First-principles data

Compound & Space group & System & Theory & Remark & Result & measured \\
\hline
trigonal HfSi2C3 & P3m1 & - & DFT-PBEsol & doubtful & ε_∞ (isotropic average) 12.19; directionally averaged long-wavelength refractive index 3.491 & - \\
triclinic In5GaAsP3Sb2 & P1 & - & MACE-MPA-0+D3(BJ) (machine-learned potential) & - & atomic volume 28.0 Å^3/atom & - \\
2H-YCuO2 & P63/mmc & ε_biax = -1.6% in the (10-10) plane & PET-OMat-S (machine-learned potential) & - & atomic volume 15.2 Å^3/atom & - \\
monoclinic potassium lanthanum tin oxide (KLaSn2O6) & C2/m & - & DFT-r2SCAN & - & ε_∞ (isotropic average) 3.183; directionally averaged long-wavelength refractive index 1.784 & - \\
rhombohedral Ba2CuO2Cl & R-3m & - & HSEsol & - & theoretical electronic band gap 3.87 eV & - \\
yavapaiite-type BaGeP2O8 & C2/m & - & DFT-r2SCAN & - & atomic volume 13.0 Å^3/atom & volume = 12.95 Å³/atom (293 K, diffraction) \\
tetragonal Y-Pd-Au-Ag compound YPdAuAg & I-4m2 & - & PET-MAD-S 1.6 (machine-learned potential) & - & incompressibility 100 GPa & - \\
tetragonal MgCu2S2Se & I-4m2 & - & DFT-PBEsol & - & atomic volume 19.6 Å^3/atom & - \\
monoclinic ordered La2Al2Se0.5S0.5 & C2/m & - & PET-MAD-S 1.6 (machine-learned potential) & - & v_t (polycrystal) 2.715 km s⁻¹; Debye temperature from elastic wave velocities 301.5 K & - \\
tetragonal Na2Mg2SbBi & P4mm & - & PET-OMat-S (machine-learned potential) & without LO-TO splitting & highest-frequency Γ mode without LO–TO splitting 257 1/cm & - \\
tetragonal magnesium rhodium gallium silicide (Mg2Rh4GaSi) & P4/mmm & - & DFT-HSE06 & doubtful: it includes the strain energy of another functional's geometry & formation energy per atom -0.98 eV/atom & - \\
tetragonal iron copper sulfide (FeCu4S4) & I-42m & under uniaxial strain of +1% in the [001] direction & DFT-r2SCAN & without LO-TO splitting & highest-frequency Γ mode without LO–TO splitting 368 1/cm & - \\
tetragonal W-Ir-Al compound WIr4Al5 & P4/mmm & - & DFT-PBEsol & - & lowest optical phonon frequency at Γ (imaginary shown as negative) 66.21 1/cm & - \\
monoclinic Pb2Si2CGe3 & Cm & - & PET-OMAD-S (machine-learned potential) & - & incompressibility 62 GPa & - \\
8H-ZnS & P63mc & - & AM05 & - & theoretical electronic band gap 2.07 eV & band gap = 3.83 eV (8H) \\
monoclinic ordered AlP0.25As0.25Sb0.5 & Cm & - & TM & - & hole effective mass (harmonic mean over directions) 0.242 mₑ & - \\
HgGaI & P3m1 & - & vdW-DF-cx & - & atomic volume 30.8 Å^3/atom & - \\
hexagonal tungsten platinum molybdenum sulfide (WPtMo2S8) & P-6m2 & - & r2SCAN+D3(BJ) & - & lowest optical phonon frequency at Γ (imaginary shown as negative) 16.71 1/cm & - \\
rhombohedral TeS2 (tellurium disulfide) & R-3m & ε_biax = -2% in the (0001) plane & HSE06+D3 & - & unit-cell parameter a 3.695 angstrom; c-axis length 18.68 angstrom; theoretical density 4.323 g/cm3; average nearest-neighbor distance 2.637 angstrom; d_min(S–first shell) 2.637 angstrom; maximum distance from S to its first-shell neighbors 2.637 angstrom & - \\
rhombohedral Hf-Ti-Ir compound Hf2Ti3Ir & R-3m & - & SevenNet-0 (machine-learned potential) & - & atomic volume 18.2 Å^3/atom & - \\
orthorhombic ZnGaAsO & Pca21 & - & DFT-HSE06 & - & lowest optical phonon frequency at Γ (imaginary shown as negative) 72.06 1/cm & - \\
rhombohedral ordered In0.5Al0.5P0.75As0.25 & R3m & - & DFT-r2SCAN & - & atomic volume 23.6 Å^3/atom & - \\
monoclinic Zn-Sc-Pd compound Zn2ScPd2 & C2/m & same cell size and shape as Mg2ScPd2 & DFT-r2SCAN & - & electronic density of states near the Fermi level (within about 0.2 eV) 0.487 states/eV per atom & - \\
monoclinic CdCu2SnTe3Se & Cm & - & DFT (LDA) & - & electronic density of states near the Fermi level (within about 0.2 eV) 0.063 states/eV per atom & - \\